{"compound": "NaIr2P2", "space_group": "I4/mmm", "system": "(001) face, another cut", "method": "r²SCAN", "surface formation energy [J/m^2]": 0.43}
{"compound": "Pt3Ag/Ir(111) at +2% strain, 150 °C", "method": "PBE", "d-band center [eV]": -2.49, "lowest ΔE for place exchange with the second layer [eV]": 0.89, "ν(M–CO) of atop CO [cm^-1]": 484, "adsorbate desorption temperature [K]": 435, "Θ_CO [ML]": 0.50}
{"compound": "Li2SO4", "space_group": "I-42d", "method": "LDA", "mean atomic volume [Å³/atom]": 10.0, "experimental value": "Li2SO4 (P21/c): volume = 11.70 Å³/atom (diffraction)"}
{"compound": "DyBO3", "space_group": "P-1", "method": "HSE", "remark": "4f levels left out", "computed E_g (direct) [eV]": 6.76}